LDA run on Br5 Cl1 Fe1 Ni2 (No. 156) finished: electronic DOS in a window of about ±0.2 eV centered on the Fermi energy = 0.497 states/eV per atom, spin polarization around the Fermi energy = -99.55 %, largest local magnetic moment (spin contribution) = 3.489 Bohr magnetons
PBEsol run on Ag5 Zn3 (No. 6) finished: cell volume per atom = 15.6 Å³ per atom
HSE06@PBE run on K1 O3 Rb1 Sn2 (No. 166), -0.5% biaxial strain in the (0001) plane finished: calculated lowest direct band-gap energy E_dir = 1.599 eV
PBE run on Sb4GaVO10 (Cm), -1.6% biaxial strain in the (001) plane finished: a-axis length = 5.337 Å, unit-cell parameter b = 16.14 Å, length of lattice vector c = 5.579 Å, crystal density = 5.303 g/cm3, mean distance to the closest neighbouring atom = 1.901 Å, shortest V–neighbor distance in the first coordination shell = 1.720 Å
PBEsol run on ThReB4 (Cmmm), +2% biaxial strain in the (001) plane finished: cell volume per atom = 11.2 Å³ per atom
LDA run on manganese aluminium boride MAB phase (No. 65) finished: electronic DOS in a window of about ±0.2 eV centered on the Fermi energy = 0.621 states/eV per atom, spin polarization around the Fermi energy = 18.29 %, largest local magnetic moment (spin contribution) = 0.297 Bohr magnetons [lab value: ordered moment = 0.71 μB (for Mn, 1.6 K, neutron powder diffraction)]
PBEsol run on HfTi3Si4 (Pm) finished: a-axis length = 5.036 Å, unit-cell parameter b = 3.654 Å, length of lattice vector c = 6.564 Å, crystal density = 5.973 g/cm3, mean distance to the closest neighbouring atom = 2.492 Å, β angle of the conventional unit cell = 90.55 deg
MACE-MPA-0 (machine-learned potential) run on Cs3 Nb1 O8 (No. 121) (remark: without LO-TO splitting) finished: highest phonon wavenumber at q = 0 (without LO–TO splitting) = 818 cm⁻¹ [lab value: highest zone-centre phonon = 835 cm⁻¹ (powder, room-temperature Raman)]
PET-OMat-S (machine-learned potential) run on Na2S (sodium monosulfide) (No. 225) (remark: without LO-TO splitting) finished: highest phonon wavenumber at q = 0 (without LO–TO splitting) = 190 cm⁻¹
PBEsol run on Ge1 Si1 (No. 156) finished: E_f = 0.02 eV per atom
PBE run on Ga1 In6 P7 (No. 160) finished: hole effective mass (harmonic mean over directions) = 0.158 m0
PBEsol run on Al3 In3 Ni4 (No. 10) finished: electronic DOS in a window of about ±0.2 eV centered on the Fermi energy = 0.317 states/eV per atom
r²SCAN+rVV10 run on Sn2SSe3 (C2/m) finished: calculated lowest direct band-gap energy E_dir = 0.847 eV
SevenNet-0 (machine-learned potential) run on L10 iron platinum, +1.6% biaxial strain in the (001) plane, other dimensions held (remark: without LO-TO splitting) finished: highest phonon wavenumber at q = 0 (without LO–TO splitting) = 132 cm⁻¹
PBEsol run on Si7 Sn1 (No. 156), -1% biaxial strain in the (0001) plane finished: cell volume per atom = 21.3 Å³ per atom
PET-OMAD-S (machine-learned potential) run on Co2 Ni1 Si6 (No. 71), at 10 GPa finished: cell volume per atom = 11.9 Å³ per atom
RPBE run on PbSb2O6 (lead metaantimonate) (No. 162) finished: cell volume per atom = 16.2 Å³ per atom [lab value: volume = 14.54 Å³/atom (diffraction)]
r²SCAN+D3(BJ) run on Al3 As2 Sb1 (No. 156) finished: cell volume per atom = 24.7 Å³ per atom
PET-OMat-S (machine-learned potential) run on Pt2 Si3 (No. 194) finished: E_f = -0.54 eV per atom
HSE06 run on MoS2, sheet, +1.5% uniaxial strain in its plane, at right angles to a shortest lattice vector, other dimensions held finished: calculated band gap Eg = 1.99 eV
PBE run on Al7 Co4 Ir1 (No. 47) finished: cell volume per atom = 14.9 Å³ per atom
optB86b-vdW run on D023 TiAl3 (I4/mmm) finished: electronic DOS in a window of about ±0.2 eV centered on the Fermi energy = 0.347 states/eV per atom
HSE06 run on Al1 Ga3 O6 (No. 8) finished: calculated lowest direct band-gap energy E_dir = 4.751 eV [lab value: Al0.5Ga1.5O3 (alloy, monoclinic beta, C2/m): band gap = 5.15 eV (film, XPS energy loss onset)]
PBEsol run on Mn1 Pt1 Te2 (No. 51), +1% uniaxial strain along [100] finished: maximum first-shell bond length around manganese = 2.785 Å, average strain perpendicular to the loading direction = -0.238 %